DFT results

We ran HSE06 + spin-orbit coupling on hole transport in γ-diindium triselenide and found that its S (900 K, doping 1e+18 cm⁻³) is 713 uV/K, its S (900 K, doping 1e+19 cm⁻³) is 515 uV/K, its S (900 K, doping 1e+20 cm⁻³) is 319 uV/K and its S (900 K, doping 1e+21 cm⁻³) is 134 uV/K.

When Ba₃Si₂As₄ in C2/c, no. 15 is calculated with HSE06 + spin-orbit coupling, the intrinsic conductivity normalised by the scattering time τ along the axis of highest σ at 600 K is 3.5e-05 ×10¹⁸ per Ω m s, the intrinsic conductivity per relaxation time σ/τ at 600 K along the second most conductive axis is 3.2e-05 ×10¹⁸ per Ω m s and the undoped σ/τ along the least conducting axis at 600 K is 1.1e-05 ×10¹⁸ per Ω m s.

When SrLaAgAu in Amm2, no. 38 is calculated with r2SCAN, the (Vxx − Vyy)/Vzz at the Ag site is 0.29, the principal component of the electric field gradient at the gold site is 16.8 ×10²¹ V/m² and the (Vxx − Vyy)/Vzz at the Au site is 0.93.

When the 193Ir Mössbauer effect in SrIrSn₅ in P4/mmm, no. 123 is calculated with r2SCAN, the QS(Ir) is 0.99 mm/s, the principal component of the electric field gradient at the iridium site is 6.42 ×10²¹ V/m² and the (Vxx − Vyy)/Vzz at the Ir site is 0.00.

We ran r2SCAN + spin-orbit coupling on V5MnRu6 in Cmmm and found that its mL(Mn) with spins along the a direction is 0.019 μ_B and its μ_orb of Mn (spins ∥ b) is 0.018 μ_B.

When ZrNiIr in P6₃/mmc, no. 194 is calculated with r2SCAN, the principal component of the electric field gradient at the iridium site is -23.1 ×10²¹ V/m², the (Vxx − Vyy)/Vzz at the Ir site is 0.00, the Ir quadrupolar coupling constant CQ (absolute value) is 457 MHz and the highest ν_NQR(Ir) is 228 MHz.

We ran r2SCAN shifted to the HSE06 gap on Li₂V₂Se₃S in P3m1, no. 156 and found that its direct optical absorption coefficient α at λ = 589 nm is 30 per μm.

When monolayer PbI₂ supported on Sn(101) is calculated with r2SCAN+rVV10 with HSE06 band edges (remark: this method failed a lab check: a barrier's change between two contacts, against spectra), the barrier height ΦBn is -0.21 eV.

We ran HSE06 + spin-orbit coupling on Ti₂Pt₂InSb in I4̄2d, no. 122 and found that its S_undoped(600 K) is -42 uV/K and its S_undoped(900 K) is -53 uV/K.

We ran r2SCAN + spin-orbit coupling on hole transport in BaCuBi in P6₃/mmc, no. 194 (remark: The undoped crystal's own electrons and holes change the coefficient by 10 μV/K or more up to 10²⁰ per cm³ at 300 K, up to 10²⁰ at 600 K and up to 10²⁰ at 900 K, and the second set's often at heavier doping and lower temperature too. Those values, of which some even have their sign reversed, hang on the overlap, and on giving electrons and holes the same relaxation time. r2SCAN can close a real gap) and found that its max. power factor/τ (T = 900 K) is 11 ×10¹⁰ W/(m K² s).

When the 189Os Mössbauer effect in Ho₃Os₄Ge₁₃ in Pm3̄n, no. 223 is calculated with r2SCAN, the Os quadrupole coupling constant is 2.28 mm/s, the principal component of the electric field gradient at the osmium site is 3.20 ×10²¹ V/m² and the (Vxx − Vyy)/Vzz at the Os site is 0.00.

We ran r2SCAN+rVV10 on Sr₈AsN₄ in F4̄3m, no. 216 and found that its formation energy is -0.78 eV atom⁻¹.

When NaZnPO4 in P21/c (at 300 K) is calculated with r2SCAN, the phonon thermal conductivity in the a direction inside one 100 nm grain is 1.6 W/(m K), the single-grain lattice thermal conductivity κl (b axis, 100 nm grain) is 1.7 W/(m K) and the single-grain lattice thermal conductivity κl (c axis, 100 nm grain) is 1.9 W/(m K).

When electrons in SbTe in P-3m1 is calculated with r2SCAN + spin-orbit coupling (remark: The undoped crystal's own electrons and holes change the coefficient by 10 μV/K or more up to 10¹⁹ per cm³ at 300 K, up to 10²⁰ at 600 K and up to 10²⁰ at 900 K, and the second set's often at heavier doping and lower temperature too. Those values, of which some even have their sign reversed, hang on the overlap, and on giving electrons and holes the same relaxation time. r2SCAN can close a real gap. HSE06 gives these bands no gap), the S (600 K, doping 1e+19 cm⁻³) is 47 uV/K.

When olivine ferric phosphate in Pnma, no. 62 is calculated with r2SCAN + spin-orbit coupling, the orbital moment μL of Fe for spins parallel to the c axis is 0.015 μ_B and the mL(Fe) with spins along the a direction is 0.014 μ_B.

When Ni at the Ga position (Ni_Ga) in Bi₂₅GaO₃₉ in P1, no. 1 is calculated with r2SCAN with HSE06 band edges, the (3-/-) defect level below the bottom of the conduction band is 0.19 eV.

We ran r2SCAN + spin-orbit coupling on Sr2NiRh in Amm2 and found that its magnetocrystalline anisotropy energy per unit volume is 0.18 MJ/m³ and its magnetic anisotropy energy (MAE) is 0.061 meV per magnetic atom.

When half-Heusler LiGaSi is calculated with r2SCAN, the hole polaron effective mass is 0.17 m₀.

We ran HSE06 + spin-orbit coupling on Ag2HgGeSe2S2 in Fmm2 and found that its a-axis Seebeck coefficient αa (undoped, T = 600 K) is -226 uV/K, its a-axis Seebeck coefficient αa (undoped, T = 900 K) is -143 uV/K, its intrinsic Seebeck coefficient along the b axis at 600 K is -666 uV/K, its intrinsic Seebeck coefficient along the b axis at 900 K is -440 uV/K, its Seebeck coefficient Sc of the undoped material at 600 K is -581 uV/K and its Seebeck coefficient Sc of the undoped material at 900 K is -388 uV/K.

We ran r2SCAN on Ta2FePd in P4/mmm and found that its Curie-Weiss temperature θCW is 242 K.

We ran BEEF-vdW, Reuss's bound, as under hydrostatic pressure on rhombohedral germanium monotelluride and found that its bulk modulus K is 21 GPa. In experiments on it, the bulk modulus is 38.7 GPa (rhombohedral, ceramic, 300 K, derived from ultrasonic sound velocities).

We ran r2SCAN on PdPt2In2 in C2/c and found that its principal component of the electric field gradient at the platinum site is -19.8 ×10²¹ V/m² and its (Vxx − Vyy)/Vzz at the Pt site is 0.41.

When Sr₄Hf₃IrO₁₂ in P1̄, no. 2 is calculated with r2SCAN, the Ir-site μ_spin magnitude (incl. SOC) is 0.03 μ_B and the total spin mag. moment incl. SO coupling is 0.05 μB per formula unit.

We ran r2SCAN with HSE06 band edges on Zr on the Sr site (Zr_Sr) in SrZr(PO₄)₂ in P1̄, no. 2 (remark: further charges may be stable) and found that its (0/+) defect level below the bottom of the conduction band is 0.89 eV.